Calculated properties

Crystal	Space group	Case	experiment	Functional	Result
wurtzite ZnTe	P63mc	-	volume 27.59 Å³/atom (diffraction)	rev-vdW-DF2	volume 29.6 Å3/atom
D022 HfAl3	I4/mmm	-	-	HSE06	theoretical band-gap energy 0.00 eV
YPt2Cu	P4/mmm	cell parameters taken from YPt2Pd	-	HISS	theoretical band-gap energy 0.00 eV
Sc4Bi2AsTe	Cmmm	-	-	HSE06	polycrystalline P-wave velocity 4.408 km/s; v_t (polycrystal) 2.549 km/s; Debye temperature from elastic constants 288.8 K
Sb3GaS3Se3	R3	-	-	PBEsol	electron effective mass m* 0.62 m0
ScZr2NbO8	I-4	-	-	PBEsol	volume 10.9 Å3/atom
W5Ag	Cmmm	(001) biaxial strain, ε_∥ = +2%, ε_⊥ = 0	-	HISS	electronic density of states near the Fermi level (within about 0.2 eV) 0.543 states/eV per atom; E_strained − E_unstrained 26.62 meV/atom; avg. in-plane stress (+ = tension) 12.51 GPa
SrAlF6	Fm-3m	cell parameters taken from CaAlF6	-	HSE06	wavenumber of the lowest-lying optical phonon at the Brillouin zone centre (negative if imaginary) -95.99 cm⁻¹